Simulation summary

indium aluminum nitride (In<sub>5</sub>AlN<sub>6</sub>) [Cm] | PBE0 | theoretical energy gap: 1.6 eV
antifluorite disodium selenide [Fm-3m], under uniaxial strain of -2% in the [001] direction | MACE-MPA-0 (machine-learned potential) | V/N: 26 A^3/atom [expt.: unstrained Na2Se (Fm-3m): volume = 26.31 Å³/atom (diffraction)]
yttrium scandium gallium nitride (YSc<sub>4</sub>GaN<sub>6</sub>) [Cmmm], -1.6% biaxial strain parallel to (010) | PET-MAD-S 1.6 (machine-learned potential) | strain energy per atom: 7.791 meV/atom | mean in-plane stress σ<sub>∥</sub> (positive = tensile): -6.947 GPa
sodium platinum oxide (Na<sub>2</sub>PtO<sub>2</sub>) [Immm], +2.4% biaxial strain parallel to (001) | HSE06@PBE | theoretical minimum direct band gap: 3.316 eV
ordered GaSe<sub>0.5</sub>S<sub>0.5</sub> [P-6m2], under uniaxial strain of -1.6% in the [1-100] direction | PBE+D3(BJ) | m<sub>h</sub>* (harmonic average over directions): 0.303 mₑ | strain energy per atom: 1.845 meV/atom | uniaxial tensile stress (negative in compression): -1.510 GPa
H<sub>3</sub>Cu<sub>2</sub>O<sub>3</sub>Br [R-3m] | r²SCAN | DOS near E<sub>F</sub> (about ±0.4 eV): 0.417 states/eV per atom
ordered PbZr<sub>0.5</sub>Ti<sub>0.5</sub>O<sub>3</sub> [I4/m] | PBE | lowest optical phonon frequency at Γ (imaginary shown as negative): -90.76 cm^-1
MgHg<sub>5</sub>S<sub>3</sub>Se<sub>3</sub> [Pm] | MACE-MPA-0 (machine-learned potential) (remark: without LO-TO splitting) | highest Γ-point phonon frequency: 298 cm^-1
zirconium aluminum carbide (Zr<sub>5</sub>Al<sub>2</sub>C<sub>3</sub>) [R-3m], -1.6% biaxial strain parallel to (11-20) | PBEsol | cell length c: 50.61 Å | crystal density: 5.740 g cm⁻³ | average nearest-neighbor distance ⟨d<sub>NN</sub>⟩: 2.394 Å | d<sub>min</sub>(C–first shell): 2.218 Å | longest C bond length in the first coordination shell: 2.362 Å | (11-20) out-of-plane strain: 0.848 %
hafnium molybdenum nitride (HfMoN) [Pmn2<sub>1</sub>] | r²SCAN (remark: doubtful: it includes the strain energy of another functional's geometry) | formation energy from the elements: -0.9 eV atom⁻¹
ordered Al<sub>2</sub>Hf<sub>0.5</sub>Ti<sub>0.5</sub>O<sub>5</sub> [Amm2], +1.2% biaxial strain parallel to (001) | MACE-MPA-0+D3(BJ) (machine-learned potential) | V/N: 11 A^3/atom
YAlSi2O7 [C2/m], on the lattice of YScSi2O7 | HSE06 | theoretical minimum direct band gap: 5.858 eV
SrAuAs [P63/mmc] | r²SCAN | V/N: 25 A^3/atom
CrI3, sheet | HSEsol | theoretical energy gap: 2.1 eV
gamma-lithium orthoarsenate | PBE | V/N: 11 A^3/atom
FePt [Pm-3m], on the lattice of FeCo | r²SCAN | magnetic moment per atom: 1.7 μ_B/atom [expt.: unstrained FePt (L1_0, P4/mmm): saturation moment per atom = 1.7 μB (approximate value, magnetometry)]
iron dibromide (FeBr<sub>2</sub>), 2D sheet | HSE03 | magnetic moment per atom: 1.3 μ_B/atom
calcium gallium antimonide (Ca<sub>2</sub>GaSb) [Amm2] | LDA | formation energy from the elements: -0.8 eV atom⁻¹
MoReS4 [P-6m2], at 2 GPa | PBE | magnetic moment per atom: 0.0 μ_B/atom
SnNbS4 [P3m1] | PBE+D3(BJ) | formation energy from the elements: -0.8 eV atom⁻¹
ordered AgAl<sub>0.5</sub>In<sub>0.5</sub>Te<sub>2</sub> [I-4] | PBEsol+D3(BJ) | theoretical energy gap: 0.5 eV
B2 potassium iodide | PBE | formation energy from the elements: -1.5 eV atom⁻¹ [expt.: KI (Fm-3m): formation enthalpy = -330 kJ/mol (298 K, thermochemical table)]
BaCaLuAsO<sub>6</sub> [P4<sub>2</sub>/mmc], +2% biaxial strain parallel to (001) | PBE+D3 | effective mass of electrons: 0.35 mₑ
ordered CsSnBr<sub>1.5</sub>I<sub>1.5</sub> [Cmmm], under uniaxial strain of -1% in the [100] direction | LDA (remark: doubtful: the gap is so narrow that the bands may be crossed or inverted) | theoretical energy gap: 0.0 eV [expt.: unstrained CsSnBr1.5I1.5 (alloy, Pm-3m): band gap = 1.56 eV (diffuse reflectance)]